[LAK] Al1 In1 N2 (P3m1, no. 156): theoretical band gap = 1.63 eV [measured: Al0.5In0.5N (alloy, wurtzite, P63mc): optical gap 2.56 eV (film, sputtered on sapphire, degenerate n-type 10^20-10^21 cm-3, Burstein-Moss shifted)]
[PBE+D3(BJ)] ZnGeN2 (zinc germanium nitride) (P-6m2, no. 187): mean atomic volume = 12.9 Å³ per atom [measured: ZnGeN2 (Pna21): volume 11.40 Å³/atom (diffraction)]
[r2SCAN] Cl2 Li5 N1 (R-3m, no. 166), -1.5% uniaxial strain along [1-100]: total (electronic + ionic) dielectric constant = 9.5
[MACE-MPA-0 (machine-learned potential)] Ge1 In2 O7 Sn1 (Cm, no. 8): incompressibility = 98 GPa
[PBE] Ba1 O6 Sr1 Zr2 (Amm2, no. 38), +1.5% biaxial strain in the (010) plane: lattice parameter a = 8.532 Å, lattice parameter b = 5.887 Å, lattice parameter c = 6.047 Å, volumetric mass density = 5.504 g/cm^3, avg. NN distance r_NN = 2.237 Å, minimum distance from O to its nearest neighbors = 2.076 Å
[HSE06] Mg3NiO4 (Pm-3m): theoretical band gap = 5.05 eV
[AM05] Co1 Mg1 O2 (Pmmm, no. 47): theoretical band gap = 0.00 eV
[PBEsol] B4 In2 N3 P3 (Cm, no. 8): D(E) averaged from about 0.4 eV below to about 0.4 eV above E_F = 0.173 states/eV per atom
[PET-MAD-S 1.6 (machine-learned potential)] WGe2 (tungsten digermanide) (I4/mmm, no. 139): mean atomic volume = 15.0 Å³ per atom
[PET-OMAD-S+D3(BJ) (machine-learned potential)] CsCl-type potassium iodide, +2.4% biaxial strain in the (110) plane, other dimensions held: strain energy = 4.812 meV atom⁻¹, average in-plane stress (tensile positive) = 0.859 GPa
[vdW-DF2] Mg1 N4 Si2 Zn1 (Pc, no. 7), -1.2% uniaxial strain along [010]: electron effective mass m* = 0.35 m₀
[PBEsol+U] SnSiO4 (Cmmm) (remark: without LO-TO splitting): top zone-centre optical mode = 827 cm-1
[r2SCAN+D3(BJ)] As2 In3 P1 (C2, no. 5), C2 order with 50% unlike pairs (remark: doubtful: it includes the strain energy of another functional's geometry): heat of formation = -0.37 eV atom⁻¹
[PBE] cotunnite strontium fluoride, +1.2% shear strain between [001] and [010] (remark: without LO-TO splitting): top zone-centre optical mode = 355 cm-1 [measured: unstrained SrF2 (fluorite, Fm-3m): highest zone-centre phonon 383 cm⁻¹ (300 K)]
[r2SCAN] MgI2 (magnesium iodide), isolated sheet: EA = 2.50 eV
[LDA] Ge2 O6 Sn3 Zn1 (P4mm, no. 99) (remark: doubtful: it includes the strain energy of another functional's geometry): heat of formation = -1.37 eV atom⁻¹
[LDA] In2Ga2P3Sb (Amm2), +4.5% shear strain between [001] and [010]: strain energy = 6.858 meV atom⁻¹, τ = 2.015 GPa
[PET-OMat-S+D3(BJ) (machine-learned potential)] double perovskite Ba2ScNbO6 (Fm-3m), +1.6% biaxial strain in the (001) plane, other dimensions held: strain energy = 7.791 meV atom⁻¹, average in-plane stress (tensile positive) = 5.256 GPa
[LDA] spinel CoNi2S4, at 12 GPa: D(E) averaged from about 0.4 eV below to about 0.4 eV above E_F = 0.447 states/eV per atom
[HSE06] Mg2 Sb2 Yb1 (P-3m1, no. 164), -0.75% biaxial strain in the (0001) plane (remark: 4f levels left out): theoretical minimum direct band gap = 2.198 eV
[CHGNet 0.3.0 (machine-learned potential)] C1 N3 Ti4 (Cmmm, no. 65), -1% biaxial strain in the (001) plane: mean atomic volume = 9.6 Å³ per atom
[PBEsol] AgInB2C2 (P-3m1), at 3 GPa: mean atomic volume = 10.7 Å³ per atom
[LDA] SnSe (tin(II) selenide) (P63/mmc, no. 194): mean atomic volume = 25.9 Å³ per atom [measured: SnSe (Fm-3m): volume 27.27 Å³/atom (diffraction)]
[MACE-MPA-0+D3(BJ) (machine-learned potential)] Na3As-type lithium phosphide, +1% biaxial strain in the (11-20) plane: lowest ω_opt(Γ) (< 0 if imaginary) = 130.0 cm-1